Formula  Symmetry  Case  measured  Method  Remark  Result
Ni3Lu2Si5  Ibam  -  a = 9.604, b = 11.014, c = 5.512 Å (powder, X-ray diffraction, on the paper's own axes)  PBE  -  density 7.529 g/cm³; mean distance to the nearest neighbour 2.385 Å; lattice constant a 9.576 Å; lattice constant b 10.96 Å; lattice constant c 5.604 Å; mean distance from the Ni site to its first shell of neighbours 2.389 Å
SnIn2PdAu4  Pmm2  -  -  PBEsol  -  density 13.27 g/cm³; mean distance to the nearest neighbour 2.751 Å; lattice constant a 3.424 Å; lattice constant b 4.300 Å; lattice constant c 10.56 Å; mean distance from the Pd site to its 7 nearest neighbours 2.833 Å
Au2Rb2I3Cl3  Fmm2  -  -  PBE  -  density 4.626 g/cm³; mean distance to the nearest neighbour 2.744 Å; lattice constant a 11.41 Å; lattice constant b 11.60 Å; lattice constant c 11.41 Å; mean distance from the Rb site to its 12 nearest neighbours 4.084 Å
Cu2P2S7  C2/m  -  -  PBEsol  -  density 3.138 g/cm³; mean distance to the nearest neighbour 2.094 Å; lattice constant a 8.964 Å; lattice constant b 9.520 Å; lattice constant c 5.731 Å; β of the conventional cell 116.5 °
WCeSr2S6  P4/mmm  -  -  PBEsol  -  density 4.709 g/cm³; mean distance to the nearest neighbour 2.633 Å; lattice constant a 4.958 Å; lattice constant c 9.919 Å; mean distance from the Sr site to its 12 nearest neighbours 3.507 Å
β-Ti3Au  Pm-3n  +1.6% biaxial strain in the (001) plane  -  r²SCAN  -  density 8.410 g/cm³; mean distance to the nearest neighbour 2.621 Å; shortest distance from Ti to its first shell of neighbours 2.517 Å; longest distance from Ti to its first shell of neighbours 3.155 Å; strain normal to the (001) plane -1.066 %
Zr2SrBaO6  P4/mmm  -  -  r²SCAN  -  density 5.729 g/cm³; mean distance to the nearest neighbour 2.261 Å; lattice constant a 5.910 Å; lattice constant c 4.177 Å; mean distance from the Zr site to its 6 nearest neighbours 2.089 Å
platinum digermanide  P6/mmm  -  -  r²SCAN  -  density 11.15 g/cm³; mean distance to the nearest neighbour 2.693 Å; lattice constant a 4.595 Å; lattice constant c 2.772 Å; shortest distance from Pt to another atom 2.772 Å
SnCu2MgTe4  I-4  -  -  PBEsol  -  density 5.524 g/cm³; mean distance to the nearest neighbour 2.611 Å; lattice constant a 6.169 Å; lattice constant c 12.33 Å; mean distance from the Sn site to its 4 nearest neighbours 2.816 Å
FeScO3  R3m  -  -  PBEsol  -  density 4.634 g/cm³; mean distance to the nearest neighbour 1.898 Å; lattice constant a 5.174 Å; lattice constant c 6.900 Å; mean distance from the Sc site to its 3 nearest neighbours 2.058 Å
Fe4C  Pm-3m  spins alternating (111) planes  -  LDA  doubtful  density 8.167 g/cm³; mean distance to the nearest neighbour 1.966 Å
Sn2AsF  Pmn21  -  -  rev-vdW-DF2  -  density 5.424 g/cm³; mean distance to the nearest neighbour 2.512 Å; lattice constant a 3.990 Å; lattice constant b 9.844 Å; lattice constant c 5.166 Å; mean distance from the As site to its 4 nearest neighbours 2.715 Å
NbC  P63/mmc  -  NbC (face-centred cubic, Fm-3m): density = 7.8 g/cm³  PBEsol  -  density 7.937 g/cm³; mean distance to the nearest neighbour 2.223 Å; lattice constant a 3.094 Å; lattice constant c 5.297 Å; mean distance from the C site to its 6 nearest neighbours 2.223 Å
NbTaN2  Imm2  -  -  PBE  -  density 11.46 g/cm³; mean distance to the nearest neighbour 2.225 Å; lattice constant a 2.911 Å; lattice constant b 2.914 Å; lattice constant c 10.31 Å; mean distance from the N site to its 6 nearest neighbours 2.239 Å
TaSi3C2Ge2  P3m1  -  -  rev-vdW-DF2  -  density 5.986 g/cm³; mean distance to the nearest neighbour 2.141 Å; lattice constant a 3.017 Å; lattice constant c 15.29 Å; mean distance from the Ta site to its first shell of neighbours 2.098 Å
SnO2  P6222  -  SnO2 (cassiterite, P42/mnm): density = 7.02 g/cm³  r²SCAN  -  density 3.651 g/cm³; mean distance to the nearest neighbour 1.928 Å; lattice constant a 5.998 Å; lattice constant c 6.600 Å; shortest distance from Sn to another atom 1.928 Å
ZnCa2H6  I4/mmm  -  -  r²SCAN  -  density 2.786 g/cm³; mean distance to the nearest neighbour 1.973 Å; lattice constant a 3.718 Å; lattice constant c 13.07 Å; mean distance from the Zn site to its 6 nearest neighbours 1.795 Å
CdHgTe2  R3m  -  -  r²SCAN  -  density 6.669 g/cm³; mean distance to the nearest neighbour 2.841 Å; lattice constant a 4.646 Å; lattice constant c 22.71 Å; mean distance from the Cd site to its 4 nearest neighbours 2.840 Å
Sn2CSi  Pmm2  -  -  PBE  -  density 5.371 g/cm³; mean distance to the nearest neighbour 2.190 Å; lattice constant a 3.148 Å; lattice constant b 4.264 Å; lattice constant c 6.392 Å; mean distance from the C site to its 4 nearest neighbours 2.117 Å
GaSbBN3  P3m1  -  -  PBE  -  density 6.074 g/cm³; mean distance to the nearest neighbour 1.814 Å; lattice constant a 3.023 Å; lattice constant c 8.438 Å; mean distance from the Sb site to its 4 nearest neighbours 2.253 Å
NiCoSbI  P3m1  -  -  rev-vdW-DF2  -  density 6.779 g/cm³; mean distance to the nearest neighbour 2.535 Å; lattice constant a 3.741 Å; lattice constant c 7.403 Å; mean distance from the Sb site to its 4 nearest neighbours 2.553 Å
CuCaOTe  Pmmm  -  -  PBE  -  density 4.433 g/cm³; mean distance to the nearest neighbour 2.396 Å; lattice constant a 3.985 Å; lattice constant b 4.450 Å; lattice constant c 5.222 Å; mean distance from the Te site to its 2 nearest neighbours 2.611 Å
SnPbSTe  Cm  -  -  PBEsol  -  density 7.162 g/cm³; mean distance to the nearest neighbour 2.930 Å; lattice constant a 14.85 Å; lattice constant b 8.617 Å; lattice constant c 8.590 Å; β of the conventional cell 125.0 °
Fe4RbCsAs4  C2/m  magnetic moments reversed on every other (110) plane  -  PBEsol  -  density 5.813 g/cm³; mean distance to the nearest neighbour 2.560 Å